ScInAl2N4 (Pm), +3.6% uniaxial strain along [010], other dimensions held by PET-OMat-S (machine-learned potential) -> E(ε) − E(0) 13.02 meV per atom, stress along the uniaxial loading direction (positive for tension) 8.772 GPa
tetragonal perovskite BTO by GW (G₀W₀@LDA) -> computed bandgap 3.39 eV [experimental value: band gap = 3.3 eV (perovskite, approximate)]
TiNiAl2 (Fm-3m, cubic) by r²SCAN (remark: doubtful; without LO-TO splitting) -> highest-frequency Γ mode without LO–TO splitting 359 cm^-1
Sn3CGe2 (P3m1) by PBEsol -> computed bandgap 0.00 eV
SrFI (P4/nmm) by PBE+D3(BJ) (remark: doubtful: it relaxed to a cell whose proportions differ from the given one's by over 8%) -> atomic volume 26.6 Å³ per atom
Li2RhAlO4 (P-3m1) by AM05 -> atomic volume 10.9 Å³ per atom
Cd3S2Se (P3m1, trigonal) by PBEsol -> computed bandgap 0.64 eV
1T-HfSe2 (P-3m1) by HSE06 -> computed bandgap 0.93 eV [experimental value: band gap = 1.13 eV (n-type)]
MgHfP2 (R-3m, rhombohedral) by PET-OMAD-S (machine-learned potential) -> C44 49.91 GPa, polycrystalline Poisson's ratio ν (Hill average) 0.275, aggregate compressional wave velocity VP 5.076 km/s, transverse acoustic velocity vT in polycrystalline form 2.830 km/s, θD from the mean sound velocity 355.9 K
RbNiCl3 (P63/mmc), -2% biaxial strain in the (0001) plane by PBEsol -> atomic volume 23.0 Å³ per atom [experimental value: unstrained RbNiCl3 (P63/mmc): volume = 24.74 Å³/atom (diffraction)]
CsO3Cl (R3m) by HSE06 -> computed direct band gap 7.094 eV
rock-salt germanium selenide (Fm-3m, cubic) by PBE -> aggregate compressional wave velocity VP 4.594 km/s, transverse acoustic velocity vT in polycrystalline form 2.821 km/s, θD from the mean sound velocity 327.8 K
ZrPtS4 (P2/m, monoclinic) by PBE+D3(BJ) -> computed bandgap 0.59 eV
orthorhombic silicon diselenide (Ibam, orthorhombic), -1.5% (100) biaxial strain by r2SCAN+D3(BJ) -> directional harmonic mean hole mass ⟨1/mh*⟩⁻¹ 1.290 m_e, E(ε) − E(0) 2.489 meV per atom, half-trace of the in-plane stress tensor (compression negative) -0.934 GPa
titanium monosilicide (Cmmm, orthorhombic) by rSCAN -> DOS within ~0.2 eV of EF 0.503 states/eV per atom
NbWTi2O8 (Cm, monoclinic), +0.5% (001) biaxial strain by WC -> DOS within ~0.4 eV of EF 0.216 states/eV per atom